r²SCAN gives Au2NiSn [F-43m] a density of states within about 0.2 eV of the Fermi energy of 0.497 states/eV per atom and a Fermi-surface average of vF of 7.038 10⁵ m/s.
r²SCAN predicts that Cs2NaYCl6 (dicesium sodium yttrium hexachloride) [I4/mmm] has an atomic volume of 30.8 Å³/atom. In the lab, Cs2NaYCl6 (Fm-3m) shows a volume of 30.97 Å³/atom (diffraction).
PBE+D3 gives ordered CdS0.5Te0.5 [P3m1] a bulk modulus of 46 GPa.
EAM (force field) predicts that TaNi2 [I4/mmm] (at 15 GPa) (remark: doubtful: it relaxed to a cell whose proportions differ from the given one's by over 8%) has a minimum optical phonon frequency ω_min at the Γ point (imaginary modes negative) of 195.9 cm⁻¹.